Calculated properties

When Ta₂Cu [P4/mmm, no. 123] is calculated with PET-OMat-S (machine-learned potential) (remark: without LO-TO splitting), the top optical phonon is 236 cm-1.
We ran PET-OMat-S (machine-learned potential) on chalcopyrite ZnSnAs₂ (at p = 3 GPa) (remark: without LO-TO splitting) and found that its top optical phonon is 246 cm-1.
We ran GFN1-xTB (tight binding) on Bi2Te3 [R-3m] (+1.6% biaxial strain in the (0001) plane, other dimensions held) (remark: without LO-TO splitting) and found that its top optical phonon is 170 cm-1. In experiments on unstrained Bi2Te3 (R-3m), the highest zone-centre phonon is 137.6 cm⁻¹ (4 K, Raman scattering).
When B₂NP [P-4m2, no. 115] is calculated with PBE+D3(BJ) (remark: without LO-TO splitting), the top optical phonon is 926 cm-1.
We ran MACE-MPA-0 (machine-learned potential) on Li₂Na₃Ag₃Se₄ [Cm, no. 8] (remark: without LO-TO splitting) and found that its top optical phonon is 249 cm-1.
We ran Stillinger-Weber (force field) on HgZnS₂ [R3m, no. 160] (biaxially strained by +3% in the (0001) plane) (remark: without LO-TO splitting) and found that its top optical phonon is 437 cm-1.
When Ga2Al3P4As [R3m] is calculated with PET-MAD-S 1.6 (machine-learned potential) (remark: without LO-TO splitting), the top optical phonon is 474 cm-1.
When TiS [P6₃/mmc, no. 194] (uniaxial [11-20] strain of +1.5%) is calculated with SevenNet-0 (machine-learned potential) (remark: without LO-TO splitting), the top optical phonon is 386 cm-1.
We ran r2SCAN meta-GGA on Al₂AsSb [P3m1, no. 156] (biaxially strained by -3% in the (0001) plane) (remark: without LO-TO splitting) and found that its top optical phonon is 389 cm-1.
We ran rev-vdW-DF2 on h-BN [P6₃/mmc, no. 194] (uniaxial [11-20] strain of +1%) (remark: without LO-TO splitting) and found that its top optical phonon is 1333 cm-1. Experimentally, unstrained BN (hexagonal, AA' stacking, P63/mmc) has a highest zone-centre phonon of 1367 cm⁻¹ (infrared spectroscopy).
We ran PBE+D3 on InTe [Fm-3m, no. 225] (at p = 1.5 GPa) (remark: without LO-TO splitting) and found that its top optical phonon is 91 cm-1.
We ran PET-MAD-S 1.6 (machine-learned potential) on GeSi₂ [P-3m1, no. 164] (uniaxial [1-100] strain of +2.4%) (remark: without LO-TO splitting) and found that its top optical phonon is 488 cm-1.